{"formula": "HfSnSi2O8", "sg": "I-4m2", "case": "neutral Sn antisite on the Si site (site 2 of 2), calculated in a cell of 36 atoms", "xc": "HSE06@PBE", "calculated max. energy gap near E_F [eV]": 4.090, "calculated energy of the lowest unoccupied state relative to the highest occupied state [eV]": 4.090}
{"formula": "rutile (titanium dioxide)", "case": "Hf dopant on a Ti site, 1 out of 8", "measured": "undoped TiO2 (rutile, P42/mnm): band gap = 3.0 eV (direct)", "xc": "HSE03", "calculated max. energy gap near E_F [eV]": 3.231, "calculated energy of the lowest unoccupied state relative to the highest occupied state [eV]": 3.231}
{"formula": "TiCu", "sg": "P-6m2", "case": "(11-20) surface, 5.4 Å film", "xc": "DFT-PBE", "mean nearest-neighbour (NN) spacing [Å]": 2.494, "film thickness t from the outermost nuclear positions [Å]": 4.177, "shortest interatomic contact [Å]": 2.412}
{"formula": "GaAl2N3", "sg": "P3m1", "case": "neutral vacancy on the Al sublattice (site 1 of 2), calculated in a cell of 24 atoms", "measured": "GaAl2N3 (alloy, P63mc): band gap = 4.87 eV (film, optical transmittance and reflectance)", "xc": "DFT-PBEsol", "remark": "doubtful: the moment doesn't fit the electron count, so bands are partly filled on this k-mesh", "calculated max. energy gap near E_F [eV]": 1.829, "calculated energy of the lowest unoccupied state relative to the highest occupied state [eV]": 0.000}
{"formula": "zinc-blende SiGe", "sg": "F-43m", "case": "(110) surface, 7.8 Å film, hydrogen-capped", "xc": "DFT (r2SCAN)", "E_vac − E_CBM [eV]": 3.22}
{"formula": "bct C", "sg": "I4/mmm", "case": "neutral C vacancy, 32-atom cell, from the pure elements", "measured": "C (graphite, P63/mmc): vacancy formation energy = 7 eV (for C)", "xc": "DFT (LDA)", "defect formation enthalpy ΔH_f [eV]": 6.37}
{"formula": "Li4NiPdAs4(1 0 0)", "sg": "C2/m", "case": "6.3 Å slab", "xc": "DFT-PBEsol", "mean density of states in a window of roughly ±0.2 eV centred on E_F [states/eV per atom]": 0.206}
{"formula": "Hf2TiSe6", "sg": "R-3", "case": "atomically thin sheet, 1-layer", "xc": "PBE+D3(BJ)", "cleavage energy E_cl [J m-2]": 0.47}
{"formula": "W2MoO9", "sg": "P-3m1", "xc": "optB88-vdW", "volume [Å^3/atom]": 14.1}
{"formula": "CrCoCu", "sg": "Imm2", "case": "(100) surface, 3.7 Å film", "xc": "DFT-PBEsol", "remark": "doubtful", "mean nearest-neighbour (NN) spacing [Å]": 2.219, "film thickness t from the outermost nuclear positions [Å]": 2.604, "shortest interatomic contact [Å]": 1.856}
{"formula": "3R-MoTe2", "sg": "R3m", "case": "sheet, 2 layers", "measured": "MoTe2 (P63/mmc): optical gap = 1.1 eV (monolayer, direct)", "xc": "HSE06@PBE", "calculated bandgap [eV]": 1.49}
{"formula": "NaLiSe(1 1 0)", "sg": "F-43m", "case": "18.4 Å slab", "xc": "DFT-PBE", "remark": "doubtful: the cells may differ in a second way, such as a distortion that only some of them made, so their differences needn't come from the stated change", "valence band maximum below the vacuum level [eV]": 4.45}
{"formula": "PtPd3Si3Ge", "sg": "Cc", "xc": "DFT (r2SCAN)", "mean density of states in a window of roughly ±0.4 eV centred on E_F [states/eV per atom]": 0.254, "ΔH_mix relative to PtPd3Si4 (Cmc21) and PtPd3Ge4 (Cmc21) [meV per atom]": 13.32}
{"formula": "TiMoN2", "sg": "P-3m1", "case": "(10-10) surface, 7.3 Å film", "xc": "DFT (LDA)", "WF [eV]": 4.54}
{"formula": "In3Ga3S3TeSe2", "case": "atomically thin sheet", "xc": "DFT-PBE", "remark": "doubtful: it includes the strain energy of another functional's geometry", "E_mix (reference: InGaSSe and InGaSTe sheets of the same type) [meV per atom]": -2.949}
{"formula": "MgZnO2", "case": "thin film exposing the (11-20) face, thickness ≈ 8 Å, indexed as {110} in the underlying cubic cell", "xc": "r²SCAN+rVV10", "calculated bandgap [eV]": 1.36}
{"formula": "InGa2PSb2", "sg": "P3m1", "case": "(11-20) surface, 6.5 Å film", "xc": "DFT-PBE", "surface energy [J m-2]": 0.36}
{"formula": "Ti2GeSi3(1 0 0)", "sg": "C2", "case": "6.4 Å slab", "xc": "MACE-MPA-0 (machine-learned potential)", "surface energy [J m-2]": 1.67}
{"formula": "SrBaF4", "sg": "P4/mmm", "case": "neutral vacancy on the F sublattice, calculated in a cell of 24 atoms", "xc": "DFT-PBEsol", "total spin magnetic moment of the cell [Bohr magnetons]": 1, "maximum site-projected spin moment [Bohr magnetons]": 0.028}
{"formula": "NaLiAsPN4", "sg": "I-4", "case": "(100) surface, 12.4 Å film", "xc": "DFT-PBE", "E_vac − E_CBM [eV]": 3.30}
{"formula": "Sb4Se3Te3", "sg": "P-1", "case": "P dopant on a Se site (6-fold site), 1 out of 9", "xc": "PBE+D3(BJ)", "lattice constant a [Å]": 4.142, "lattice parameter b [Å]": 7.133, "cell parameter along the c axis [Å]": 9.889, "average distance from the impurity site to the 6 nearest atoms [Å]": 2.867, "relative change in volume per atom [%]": -2.065}
{"formula": "Na2Mn2AsSb", "sg": "P4mm", "case": "Pb substituting for Na (9-fold site), 1 in 8", "xc": "DFT-PBEsol", "lattice constant a [Å]": 4.166, "cell parameter along the c axis [Å]": 7.346, "average distance from the impurity site to the 9 nearest atoms [Å]": 3.131, "relative change in volume per atom [%]": 1.619}
{"formula": "IrCo3", "sg": "P-6m2", "xc": "DFT-PBE", "magnetic moment per atom [μ_B/atom]": 1.32}
{"formula": "Cd3HgTe4", "sg": "P-43m", "measured": "Cd0.75Hg0.25Te (alloy, F-43m): optical gap = 1.15 eV (film, electrodeposited as x = 0.72, annealed at 300 C with Hg loss, optical absorption)", "xc": "DFT-PBE", "calculated max. energy gap near E_F [eV]": 0.483, "calculated energy of the lowest unoccupied state relative to the highest occupied state [eV]": 0.483}